Computed values

Crystal; Symmetry; System; Functional; Remark; Result; lab value
Al4P3As; Pm; -0.75% biaxial strain in the (100) plane; HSE06@PBE; -; calculated band gap Eg 2.07 eV; -
TaCrC2; P4/mmm; -; PBE; without LO-TO splitting; highest phonon wavenumber at q = 0 (without LO–TO splitting) 638 1/cm; -
PtFe; R-3m; -2% biaxial strain in the (0001) plane; r2SCAN; not the ground state; "DOS within ~0.4 eV of EF 0.825 states/eV per atom; maximum spin magnetic moment on a single atom 2.953 μB"; PtFe (P4/mmm): ordered moment 2.8 μB (for Fe, by neutron diffraction, on a bulk sample)
Ru2GeSi; P21; -2% biaxial strain in the (001) plane; SevenNet-l3i5+D3(BJ) (machine-learned potential); -; "total energy per atom referenced to zero strain 4.813 meV/atom; average in-plane normal stress (+ tensile, − compressive) -3.062 GPa"; -
InCuGa2O4; P-6m2; -; PBEsol; -; "lattice constant a 2.981 Å; c lattice constant 12.23 Å; density ρ 6.735 g cm⁻³; nearest-neighbor distance averaged over all atoms 1.970 Å"; -
YNbO4; P-4m2; -; PBEsol; -; orientationally averaged effective hole mass (harmonic average) 1.414 mₑ; -
Ti8Si5Ge3; Cm; at 4 GPa; PBE; -; "largest Ti–ligand distance in the first coordination shell 3.272 Å; volume change -2.894 %"; -
TaNb2MoCo8; R3m; +1% biaxial strain in the (0001) plane; PBEsol; doubtful; magnetic moment 0.09 Bohr magnetons per atom; -
η-Cu2In; -; -; PBE; -; "density ρ 8.624 g cm⁻³; nearest-neighbor distance averaged over all atoms 2.618 Å; lattice constant a 4.467 Å; c lattice constant 5.390 Å; first-shell ⟨d⟩ at the Cu site 2.836 Å"; a = 4.29 Å (NiAs type, room-temperature phase)
Cd2SnGeAs4; P1; -; PET-OMat-S (machine-learned potential); -; volume per atom 28.3 Å³/atom; -
ZnGaAlO4; R3m; +1.12% shear strain between [11-20] and [1-100]; LDA; -; CBM effective mass 0.28 mₑ; -
CsPdCoF5; Imma; -; PBE+U; -; magnetic moment 0.00 Bohr magnetons per atom; -
Cd2SSe; R3m; -; r2SCAN; -; min. optical phonon freq. at Γ (imag. as negative) 37.58 1/cm; -
MoSSe; P-6m2; -; PBE+D3(BJ); -; "lattice constant a 3.209 Å; c lattice constant 12.38 Å; density ρ 6.223 g cm⁻³; nearest-neighbor distance averaged over all atoms 2.463 Å; smallest first-neighbour distance of sulfur 2.414 Å; largest S–ligand distance in the first coordination shell 2.414 Å"; -
Fe5CoB6; Amm2; -; WC; -; "DOS within ~0.4 eV of EF 0.728 states/eV per atom; spin polarisation in the vicinity of the Fermi level -42.23 %; maximum spin magnetic moment on a single atom 1.510 μB"; -
WNbSe2Te2; P3m1; -; optB88-vdW; -; E_form -0.41 eV atom⁻¹; -
KLiBi2O6; R32; -; CHGNet 0.3.0+D3(BJ) (machine-learned potential); -; volume per atom 13.8 Å³/atom; -
Fe3AuAlB7; Pm; -; PBEsol; -; "DOS within ~0.4 eV of EF 0.358 states/eV per atom; spin polarisation in the vicinity of the Fermi level 0.01 %; maximum spin magnetic moment on a single atom 0.147 μB"; -
Ga2TeSe; P-3m1; +1.5% uniaxial strain along [1-100], other dimensions held; PBE+D3(BJ); without LO-TO splitting; highest phonon wavenumber at q = 0 (without LO–TO splitting) 290 1/cm; -
Al2NCl; -; sheet; PBE; -; electron affinity (EA) 2.91 eV; -
Ti2CrPt; Fm-3m; -; PBEsol; -; volume per atom 14.2 Å³/atom; -
RhRuZn2; Fm-3m; -; PBE; -; volume per atom 13.8 Å³/atom; -
SnSi6Ge7; C2; -; HSE06@PBE; -; calculated band gap Eg 1.06 eV; -
SrHfSb6; Cm; at 1.5 GPa; PBE; -; "lattice constant a 9.299 Å; unit-cell edge length b 8.488 Å; c lattice constant 5.923 Å; density ρ 7.395 g cm⁻³; nearest-neighbor distance averaged over all atoms 2.982 Å; smallest first-neighbour distance of hafnium 2.961 Å"; -
SnGe3Br8; P-6m2; -1.5% biaxial strain in the (0001) plane; rev-vdW-DF2; -; volume per atom 31.9 Å³/atom; -
VNbO4; Cmmm; -; revPBE; -; E_form -2.48 eV atom⁻¹; -
Cs2LiGaCl6; P4/mmm; -; SevenNet-l3i5 (machine-learned potential); -; stiffness matrix element C44 10.58 GPa; -
B2 ScAl; -; -1% biaxial strain in the (001) plane; MACE-MPA-0 (machine-learned potential); -; "total energy per atom referenced to zero strain 1.397 meV/atom; average in-plane normal stress (+ tensile, − compressive) -1.132 GPa"; -
CuPF4; Cmmm; at 8 GPa; PBEsol; -; "DOS within ~0.2 eV of EF 0.433 states/eV per atom; spin polarisation in the vicinity of the Fermi level -62.74 %; maximum spin magnetic moment on a single atom 0.171 μB"; -
Ba3SrTa2O9; P63/mmc; -0.8% biaxial strain in the (10-10) plane; r2SCAN; -; calculated band gap Eg 4.40 eV; -
hcp Fe; P63/mmc; +1.5% biaxial strain in the (10-10) plane; EAM (force field); without LO-TO splitting; highest phonon wavenumber at q = 0 (without LO–TO splitting) 311 1/cm; -
CoNi2Fe2; R3m; -; PET-OMat-S (machine-learned potential); -; volume per atom 11.1 Å³/atom; -